r2SCAN+rVV10 predicts that Al$_7$LuO$_{48}$Si$_{16}$ (P1, No. 1) has a formation energy from the elements of -2.90 eV per atom.
DFT (r2SCAN) predicts that KAsO3 (P-1) has a formation energy from the elements of -1.66 eV per atom.
r2SCAN+rVV10 predicts that F$_{48}$P$_{16}$Pd$_3$Zn (F$\bar{4}$3m, No. 216) (remark: the magnetic order is undecided) has a magnetization M of 0.03 μ_B/atom.
DFT-PBEsol gives Al5C3N (P63mc) (compare: mixture) a V$_{PBEsol}$ of 11.32 Å³ per atom and a PBEsol formation enthalpy ΔH$_f$ at 0 K of -0.350 eV per atom. Measurements on it find a volume of 11.22 Å³/atom (diffraction).